Calculated properties

Crystal	Space group	Functional	Volume [Å³ per atom]	experiment
Sc2AsPO6	R3m	r²SCAN	14.5	-
rhombohedral Sr2RhGa	R3m, #160	r²SCAN	33.0	-
Cd5STeSe3	Pm	r²SCAN	29.4	-
BaCrO4	Cmcm	r²SCAN	18.0	BaCrO4 (Pnma): volume 15.38 Å³/atom (diffraction)